Calculated properties

Within PBE, a two-dimensional crystal of CaSnO2 (+1.6% biaxial strain in its plane) is found to have a strain energy per atom of 2.498 meV/atom and an average in-plane stress (tensile positive) of 0.669 N/m.
Within PET-MAD-S 1.6 (machine-learned potential), GaGe (P6_3/mmc) is found to have a volume per atom of 19.5 A^3/atom.
InAlMgO4 (R3m) was studied in PBE, where its volume per atom equals 11.5 A^3/atom.
manganese(IV) oxide (P4_2nm) (+1% uniaxial strain along [110]) was studied in PBE, where its electron effective mass m* equals 1.37 m0.
LiAu2PbSn2 (R3m) was studied in MACE-MPA-0 (machine-learned potential) (remark: without LO-TO splitting), where its highest-frequency Γ mode without LO–TO splitting equals 229 1/cm.
Within r²SCAN, 4H hexagonal elemental silver (started as P63/mmc) is found to have a volume per atom of 17.3 A^3/atom. When it is measured, the volume is 18.04 Å³/atom (diffraction).
Within PBE+D3(BJ), LiGeNO (Pca2_1) is found to have a theoretical electronic band gap of 3.38 eV.
Within CHGNet 0.3.0 (machine-learned potential), FePdAgIn (F-43m) (at 2 GPa) is found to have a volume per atom of 16.5 A^3/atom.
PdNi3Ag2Sn2 (Pm) (+1.5% biaxial strain in the (010) plane, other dimensions held) was studied in PBE, where its D(E) averaged from about 0.2 eV below to about 0.2 eV above EF equals 0.612 states/eV per atom, its strain energy per atom equals 5.054 meV/atom and its ⟨σ∥⟩ (tension positive) equals 3.465 GPa.
Within LDA, BaSrTiZrO6 (Pmmm) (remark: doubtful: it includes the strain energy of another functional's geometry) is found to have a formation energy per atom of -3.60 eV atom⁻¹.
Fe2PdNiB2 (Cm) (+6.75% shear strain between [100] and [010]) was studied in PBEsol, where its D(E) averaged from about 0.4 eV below to about 0.4 eV above EF equals 0.738 states/eV per atom, its spin polarization near the Fermi level equals -34.35 %, its maximum site-projected spin moment equals 2.269 μB, its strain energy per atom equals 11.24 meV/atom and its tangential stress equals 5.647 GPa.
Within revTPSS, TiNbCo4Al2 (P4/mmm) is found to have a D(E) averaged from about 0.2 eV below to about 0.2 eV above EF of 0.410 states/eV per atom, a spin polarization near the Fermi level of 99.93 % and a maximum site-projected spin moment of 0.864 μB.